Simulation summary

BiScS₃ (space group No. 161), biaxially strained by +2% in the (0001) plane by hybrid DFT (HSE06) → cell volume per atom 24.5 A^3/atom
Rh₃Zr₂Hf (space group No. 71), biaxially strained by -1% in the (001) plane by SevenNet-0 (machine-learned potential) → cell volume per atom 18.3 A^3/atom
MnFe3PdNi (space group Pm) by DFT-PBEsol → cell volume per atom 11.6 A^3/atom
chalcopyrite GaCuS₂ by PET-OMAD-S (machine-learned potential) → cell volume per atom 18.3 A^3/atom; vs experimental value: volume = 18.75 Å³/atom (diffraction)
AlGa4NP4 (space group R3m), -4.5% biaxial strain in the (0001) plane by DFT (r2SCAN) → cell volume per atom 17.0 A^3/atom
InAgSiSe₄ (space group No. 82) by DFT-PBEsol → cell volume per atom 24.9 A^3/atom
TiNb4C4 (space group I4/m), -2% uniaxial strain along [110] by DFT (r2SCAN) → cell volume per atom 12.1 A^3/atom
IrNiCuAl2 (space group P3m1), at 3 GPa by DFT (r2SCAN) → cell volume per atom 13.8 A^3/atom
rock-salt SrO (space group Fm-3m) by AM05 → cell volume per atom 17.0 A^3/atom; vs experimental value: volume = 14.99 Å³/atom (diffraction)
Ga₂SrAs₂ (space group No. 166) by DFT (r2SCAN) → cell volume per atom 24.5 A^3/atom
Al₂Ir (space group No. 225), +1% axial strain in the [111] direction by DFT (r2SCAN) → cell volume per atom 16.7 A^3/atom
PbLa₃B (space group No. 221) by DFT (r2SCAN) → cell volume per atom 30.5 A^3/atom
PtCr₂WC (space group No. 123), biaxially strained by -0.5% in the (001) plane by r2SCAN+rVV10 → cell volume per atom 12.5 A^3/atom
Nb8CuNi3Ag12 (space group R-3m) by DFT (r2SCAN) → cell volume per atom 16.8 A^3/atom
NbV₂TiO₈ (space group No. 10) by DFT (LDA) → cell volume per atom 10.1 A^3/atom
SnSrSe₂ (space group No. 26) by DFT-PBEsol → cell volume per atom 28.7 A^3/atom
InP (space group No. 194) by GFN1-xTB (tight binding) → cell volume per atom 20.6 A^3/atom; vs experimental value: InP (F-43m): volume = 25.03 Å³/atom (diffraction)
vacancy-ordered double perovskite PtRb₂Cl₆ by DFT-PBEsol → cell volume per atom 26.9 A^3/atom; vs experimental value: volume = 26.81 Å³/atom (diffraction)
AgInSeS (space group R3m) by DFT-PBEsol → cell volume per atom 20.4 A^3/atom
AuNb (space group No. 123) by HISS → cell volume per atom 17.2 A^3/atom
rock-salt InSb, under 1 GPa by hybrid DFT (HSE06) → cell volume per atom 27.4 A^3/atom; vs experimental value: InSb (F-43m) at ambient pressure: volume = 33.98 Å³/atom (diffraction)
Ga₂BNAs₂ (space group No. 156) by DFT-PBEsol → cell volume per atom 15.7 A^3/atom
Rh5Pt4 (space group I4/mmm), +1.5% uniaxial strain along [110] by DFT-PBEsol → cell volume per atom 14.2 A^3/atom
CdPb₃Se₄ (space group No. 139), under 4 GPa by GFN1-xTB (tight binding) → cell volume per atom 24.6 A^3/atom